Computed values

## VRuBe₂ (I4/mmm)
r2SCAN results
calculated energy gap: 0.00 eV

## Ca₄(CN₂)N₂ (Pnma)
HSE06 results
calculated energy gap: 2.65 eV

## Ag₃Al₅S₉ (P1)
HSE06 results
calculated energy gap: 3.03 eV

## Th₅Ag₂Bi (I4/mcm)
r2SCAN results
calculated energy gap: 0.00 eV

## Hf₂Au (P6₃/mmc)
r2SCAN results
calculated energy gap: 0.00 eV

## Cu3AsSeS3 (Cm)
HSE06 results
calculated energy gap: 0.40 eV

## Cu₂₃HgAs₇PoS₃₂ (Cm)
r²SCANh results
calculated energy gap: 0.67 eV

## Ni₃Si₂ (R-3m)
r2SCAN results
calculated energy gap: 0.00 eV

## Ag₃InF₆ (P-31c)
HSE06 results
calculated energy gap: 2.69 eV

## matlockite-type SmOCl
DD-r²SCANH results
remark: 4f levels left out
calculated energy gap: 7.22 eV
measured: optical gap = 4.74 eV (tetragonal layered, DyOCl-type, powder, diffuse reflectance spectroscopy)

## Y2In4O9 (P-3c1)
HSE06 results
calculated energy gap: 3.83 eV

## PdSnF₈ (P-1)
r²SCAN+rVV10 results
calculated energy gap: 1.78 eV

## Ag₂CdGeSe₄ (P-42m)
HSE06 with spin-orbit coupling results
calculated energy gap: 0.67 eV

## Na₄Mn₁₁O₂₄ (C2/m)
r²SCAN+U results
calculated energy gap: 1.84 eV

## InTe (P2/m)
r²SCAN+rVV10 results
calculated energy gap: 1.15 eV
measured: InTe (I4/mcm): band gap = 0.22 eV (polycrystal, optical absorption)

## Ca2GaTaO6 (P21/c)
HSE06 results
calculated energy gap: 6.08 eV